ordered Ga₀.₅In₀.₅As₀.₅Sb₀.₅ (#156), (112̄0) biaxial strain, ε∥ = +1.5%, ε⊥ = 0
functional: r²SCAN
computed E_gap: 0.0 eV

CsAgMgTe2 (I-4m2)
functional: GGA-PBEsol
c13: 13.91 GPa
c33: 32.28 GPa
c44: 11.86 GPa
isotropic aggregate VP: 2.721 km s⁻¹

Ga₂AlB₃N₂Sb₄ (#8), cell parameters taken from Ga₂AlB₃N₂As₄
functional: WC
DOS within ~0.4 eV of EF: 0.312 states/eV per atom

Cs₃O₄F (#139)
functional: r²SCAN
wavenumber of the lowest-lying optical phonon at the Brillouin zone centre (negative if imaginary): 22.82 cm-1

MgZnAsI (#166)
functional: PET-OMat-S+D3(BJ) (machine-learned potential)
c44: 6.13 GPa
Poisson's ratio (Voigt–Reuss–Hill average): 0.282

YMn₂Ga₂C (#123), -3% axial strain along [100] at fixed cross-section
functional: MACE-MPA-0 (machine-learned potential)
remark: without LO-TO splitting
maximum zone-center phonon frequency (no LO-TO splitting): 544 cm-1

ordered ZnS₀.₆Te₀.₄ (#44)
functional: r²SCAN
wavenumber of the lowest-lying optical phonon at the Brillouin zone centre (negative if imaginary): 51.65 cm-1
isotropic average of the lattice thermal conductivity tensor at 300 K: 9.378 W/(m·K)
isotropic average of the lattice thermal conductivity tensor at 300 K in the absence of isotopic disorder: 9.766 W/(m·K)

Au₃Zn (#65)
functional: r2SCAN+D3(BJ)-ATM+SOC
remark: doubtful: it relaxed to a cell whose proportions differ from the given one's by over 8%
volume: 17 Å3/atom
experiment: Au3Zn (Cmce): volume = 16.26 Å³/atom (diffraction)

MgScIrNi (#216)
functional: PET-OMat-S (machine-learned potential)
ΔHf: -0.6 eV/atom

TiRhPtIn (I-4m2), on the lattice of ScRhPtIn
functional: HSE12s
DOS within ~0.2 eV of EF: 0.299 states/eV per atom
mean carrier speed at the Fermi energy: 3.461 10⁵ m/s

CuInSiS4 (I-4)
functional: vdW-DF-cx
volume: 21 Å3/atom

NaGeCl₃ (#161)
functional: GGA-PBEsol
wavenumber of the lowest-lying optical phonon at the Brillouin zone centre (negative if imaginary): 44.74 cm-1
relative permittivity εr (electronic contribution, averaged over directions): 3.421
mean long-wavelength refractive index: 1.850
birefringence Δn (ne − no): -0.004